DFT results

Q: What does DFT (r2SCAN) give for Cd2SO (space group P4/mmm, tetragonal)?
A: The theoretical density is 6.702 g/cm3, the average nearest-neighbor distance is 2.525 Å, the unit-cell edge length a is 3.659 Å, the cell parameter along the c axis is 5.050 Å and the Cd-site bond length averaged over the 6 nearest neighbours is 2.567 Å.

Q: What does DFT (PBE) give for InGa5P6 (space group Cm, monoclinic) (+1.5% biaxial strain in the (001) plane) (remark: doubtful)?
A: The static dielectric constant is 13.7.

Q: What does PW91 give for cubic SrTiO3 (space group Pm-3m) (-1% uniaxial strain along [110])?
A: The mean atomic volume is 12.2 Å^3/atom.
As measured, unstrained SrTiO3 (Pm-3m) has a volume of 11.91 Å³/atom (diffraction).

Task: estimate the DFT (PBE) result for PtPd2Ni3Si3 (space group Pm, monoclinic) (-1% biaxial strain in the (001) plane).
Answer: mean atomic volume 13.1 Å^3/atom